Computed values

tetragonal ordered Ca3Mg0.5Cd1.5Ga (space group I4mm) was studied in optB86b-vdW (remark: doubtful: it includes the strain energy of another functional's geometry), where its formation energy equals -0.38 eV/atom.
Within HSE06, trigonal Ga6N2PAs3 (space group P3m1) is found to have a calculated band gap of 0.00 eV.
Within r²SCAN, Zr2WMo (space group P4mm) is found to have a volume of 19.0 Å³/atom.
Within GGA-PBEsol, orthorhombic LaYRu2Co2B4 (space group C222) is found to have a lowest optical phonon at the zone centre (negative if imaginary) of 117.7 cm⁻¹.
Within GLLB-SC, Sc2SbAsO6 (space group R3m) (+1.6% biaxial strain in the (10-10) plane, other dimensions held) is found to have a calculated band gap of 6.44 eV.
cubic LiZrRuBi (space group F-43m) was studied in GGA-PBEsol, where its bulk modulus equals 132 GPa.
Measurements on unstrained ZnSnP2 (I-42d) find a = 5.65, c = 11.3 Å. Measurements on unstrained ZnSnP2 (chalcopyrite, I-42d) find a density of 4.52 g/cm³ (298 K, X-ray). chalcopyrite-type ZnSnP2 (-1% biaxial strain in the (001) plane) was studied in GGA-PBEsol, where its lattice constant a equals 5.567 Å, its lattice constant c equals 11.39 Å, its density equals 4.628 g/cm³, its mean distance to the nearest neighbour equals 2.392 Å, its shortest distance from Sn to its first shell of neighbours equals 2.511 Å and its longest distance from Sn to its first shell of neighbours equals 2.511 Å.
kesterite Ag2ZnSiS4 (+1.6% uniaxial strain along [110], other dimensions held) was studied in r²SCAN (remark: without LO-TO splitting), where its highest zone-center phonon equals 489 cm-1.
Within rSCAN, LaYPd4Al2 (space group P-6m2) (remark: doubtful: it includes the strain energy of another functional's geometry) is found to have a formation energy of -0.94 eV/atom.
Within LDA+SOC, NaAg3Cl2I2 (space group C2) (remark: doubtful: it includes the strain energy of another functional's geometry) is found to have a formation energy of -0.73 eV/atom.
Within rigid-ion Morse (force field), BaZnO2 (space group P3121) (-2% uniaxial strain along [1-100]) is found to have an energy relative to the unstrained cell of 1.560 meV/atom and a uniaxial stress, positive in tension of -1.451 GPa.
tetragonal V2MoCu (space group P4/nmm) was studied in MACE-MPA-0 (machine-learned potential), where its volume equals 13.8 Å³/atom.
Cd6MgSe3Te4 (space group R3m) was studied in GGA-PBEsol, where its lowest optical phonon at the zone centre (negative if imaginary) equals 17.14 cm⁻¹.
CsH2PO3S (space group Cm) was studied in HSE06, where its calculated smallest direct gap equals 5.891 eV.
Within PET-MAD-S 1.6 (machine-learned potential), InAl5P4Bi2 (space group P3m1) (remark: without LO-TO splitting) is found to have a highest zone-center phonon of 433 cm-1.
monoclinic HfPtS3Se (space group Cm) was studied in r2SCAN+rVV10, where its calculated smallest direct gap equals 1.410 eV.
trigonal Pd2Cd3 (space group P-3m1) was studied in GGA-PBEsol, where its volume equals 19.1 Å³/atom.
trigonal CaZrP2O8 (space group P-3m1) was studied in SCAN (remark: doubtful), where its hole mass (harmonic mean over directions) equals 2.722 m_e.
cubic Zr3MnO (space group Pm-3m) was studied in AM05+SOC, where its density of states within about 0.2 eV of the Fermi level equals 0.923 states/eV per atom, its largest spin moment on one atom equals 3.371 μB and its largest orbital moment on one atom, in size equals 0.006 μB.
A15-type V3Ge (-1.5% uniaxial strain along [001]) was studied in HSE06 (remark: without LO-TO splitting), where its highest zone-center phonon equals 299 cm-1.
Within WC, hexagonal KLaO2 (space group P63/mmc) is found to have a calculated smallest direct gap of 3.851 eV.
Within PET-OMAD-S (machine-learned potential), trigonal TiRu2CN2 (space group P-3m1) is found to have a shear modulus (Hill average) of 110.8 GPa, a Young's modulus (Hill average) of 292.7 GPa, an elastic constant C11 of 499.4 GPa, an elastic constant C12 of 213.7 GPa, an elastic constant C13 of 182.2 GPa and an elastic constant C33 of 346.0 GPa.
Within r2SCAN+rVV10, HfZrS2Te2 (space group P-3m1) (+1% biaxial strain in the (0001) plane) is found to have a density of states within about 0.2 eV of the Fermi level of 0.269 states/eV per atom, an energy relative to the unstrained cell of 2.155 meV/atom and a mean in-plane stress, positive in tension of 1.157 GPa.
Within r²SCAN, InGa2P3 (space group I-4m2) (at 8 GPa) is found to have a lattice constant a of 3.842 Å, a lattice constant c of 16.44 Å, a density of 4.751 g/cm³, a mean distance to the nearest neighbour of 2.335 Å, a shortest distance from In to its first shell of neighbours of 2.458 Å and a longest distance from In to its first shell of neighbours of 2.458 Å.
Within GGA-PBEsol, cubic AlTe (space group Fm-3m) is found to have a volume of 24.2 Å³/atom.
Within r²SCAN, triclinic ordered AgTe0.25S1.75 (space group P1) is found to have a lowest optical phonon at the zone centre (negative if imaginary) of 29.01 cm⁻¹, a mean electronic relative permittivity of 7.261 and a long-wavelength refractive index (mean over directions) of 2.695.
Ga2AlIn2As5 (space group R3m) was studied in HISS, where its volume equals 24.6 Å³/atom.
RhPt2 (space group Immm) was studied in HSE06, where its lowest optical phonon at the zone centre (negative if imaginary) equals 110.8 cm⁻¹.
Ba2Sr2Cd4Si3Ge (space group I4mm) was studied in GAM, where its density of states within about 0.4 eV of the Fermi level equals 0.224 states/eV per atom.
BaLaPd2P2 (space group P-3m1) was studied in GGA-PBEsol, where its formation energy equals -1.19 eV/atom.
Within r²SCAN, tetragonal ordered KLiSe0.5Te0.5 (space group P4mm) (+1.2% uniaxial strain along [110]) is found to have a calculated band gap of 2.99 eV.
tetragonal Ti3RhCo2 (space group P4/mmm) was studied in MGGAC (remark: doubtful), where its largest spin moment on one atom equals 1.452 μB.